Mo3Se4Te2 (P3m1), at 2 GPa by HSE06+D3 -> volume strain εV -4.737 %
LaMnSbO6 (P312), -1% biaxial strain in the (0001) plane by r2SCAN+rVV10 -> magnetic moment per atom 0.3 μB/atom
CuAl2 (I4/mmm) by hybrid DFT (HSE06) -> calculated band gap Eg 0.0 eV; vs measured: CuAl2 (CuAl2 type, I4/mcm): band gap 0 eV (a metal, no gap)
CdBaCs2As2 (C2) by SevenNet-0 (machine-learned potential) -> bulk modulus B 13 GPa
Mg3Hg2S4Se (R3m), constrained to the Pb2Mg3S4Se lattice by WC -> calculated band gap Eg 0.3 eV
As2Se3, sheet, -1.2% biaxial strain in its plane by DFT (r2SCAN) -> ionization potential 5.1 eV
titanium triselenide (Cmcm) by MACE-MPA-0 (machine-learned potential) (remark: doubtful: it includes the strain energy of another functional's geometry) -> formation enthalpy -0.8 eV atom⁻¹
MgVO3 (Cmcm), +0.8% biaxial strain in the (100) plane by CAM-B3LYP -> magnetic moment per atom 0.2 μB/atom
LaCr2Si2 (I4/mmm), +1.6% uniaxial strain along [110] by PBEsol+DMFT -> maximum dynamically screened moment of a d shell in the paramagnetic state 2.533 Bohr magnetons, largest unscreened (instantaneous) d-shell local moment 3.091 Bohr magnetons
Tl3Co2Mn (P4/mmm) by MS-B86bl -> magnetic moment per atom 1.0 μB/atom
Co2Ti2SiGe (Pmc21), Pmc21-ordered, unlike-pair fraction 25% by DFT (r2SCAN) -> lattice parameter a 3.730 Å, unit cell dimension b 13.79 Å, unit-cell parameter c 6.148 Å, ρ_calc 6.601 g/cm³, avg. NN distance rNN 2.405 Å
MgLaCa (I4mm) by SevenNet-l3i5 (machine-learned potential) -> bulk modulus B 27 GPa
Al5P2AsSb2 (R3m), R3m-ordered, unlike-pair fraction 14% by hybrid DFT (HSE06) -> relative energy taking the R3m atomic ordering with 29% unlike-species pairs as zero -0.521 meV/atom
Mn2GeSe4 (I-42m) by PBEsol+SOC -> magnetic moment per atom 0.0 μB/atom
In2CaTe4 (I422) by AM05 -> mean atomic volume 34 Å^3/atom
Pt4TaSe10 (C2/m) by rev-vdW-DF2 -> formation enthalpy -0.4 eV atom⁻¹
V2RhPd (P4/mmm) by PET-OMat-S (machine-learned potential) -> bulk modulus B 197 GPa
SiNH6F (R3m), under 2 GPa pressure by HSE06+D3 -> optical absorption threshold at 10 per micron 8.101 eV, R(589 nm) 4.372 %, refractive index at a wavelength of 589 nm 1.529, absorption index k at 589 nm 0.000, refractive index at a wavelength of 193 nm 1.713, absorption index k at 193 nm 0.000
beta-GaCo by PET-OMAD-S (machine-learned potential) -> mean atomic volume 11 Å^3/atom; vs measured: volume 11.92 Å³/atom (diffraction)
Sn2ZrO6 (P-31m) by DFT-PBEsol -> me* 0.37 m_e
C12H16CdN2S8 (C2/m), biaxially strained by -1.6% in the (010) plane by HSE06+D3(BJ) -> calculated smallest direct gap 2.357 eV
Mo4Cr2Ta3 (P-3m1), ε_[1-100] = +0.75%, uniaxial by optB88-vdW -> calculated band gap Eg 0.0 eV
Ba2SrSn2O7 (I4/mmm), at 15 GPa by DFT-PBEsol -> calculated smallest direct gap 3.503 eV
InZn2FeN (P4/mmm) by DFT (r2SCAN) (remark: not the ground state; doubtful: the cell isn't fully relaxed) -> D(E) averaged from about 0.2 eV below to about 0.2 eV above EF 0.522 states/eV per atom, spin polarisation of the electronic states near the Fermi level -25.42 %, maximum local spin moment 2.856 Bohr magnetons
anti-CdCl2-type caesium oxide (R-3m), biaxially strained by +1.5% in the (0001) plane by DFT (LDA) -> calculated smallest direct gap 1.372 eV; vs measured: unstrained Cs2O (R-3m): smallest direct gap 2.2 eV (powder, 4.2 K, optical absorption)
Au4In3Sn2Sb (P3m1) by DFT (r2SCAN) -> lattice parameter a 4.547 Å, unit-cell parameter c 13.33 Å, ρ_calc 10.38 g/cm³, avg. NN distance rNN 2.824 Å
Ni4Ti3Ge2Si2 (Immm), biaxially strained by +1% in the (001) plane by DFT (r2SCAN) -> distance from silicon to the furthest atom in its first coordination sphere 2.308 Å, lattice strain Δd/d0 of the (001) planes -0.552 %
orthorhombic tin monoselenide (Pnma), strained +1.2% in shear between [100] and [010] by GAM -> harmonic mean of the directional hole effective masses 0.313 m_e, median energy of optical excitations 2.810 eV; vs measured: unstrained SnSe (orthorhombic, Pnma): hole mass 0.15 m_e (density-of-states)
IrRuMoNb (F-43m) by WC -> D(E) averaged from about 0.2 eV below to about 0.2 eV above EF 1.671 states/eV per atom, average Fermi velocity 2.468 10⁵ m/s
B2 ZnCu, biaxially strained by +0.75% in the (111) plane by DFT (LDA) (remark: without LO-TO splitting) -> top zone-centre optical mode 240 cm-1
BiCrO3 (Pm-3m) by PBEsol+DMFT (remark: not the ground state) -> maximum dynamically screened moment of a d shell in the paramagnetic state 2.852 Bohr magnetons, largest unscreened (instantaneous) d-shell local moment 3.006 Bohr magnetons
BeCd3Te4 (I-42m), +3.38% shear strain between [100] and [001] by PET-MAD-S 1.6 (machine-learned potential) -> energy relative to the unstrained structure 2.536 meV/atom, σ_shear 0.787 GPa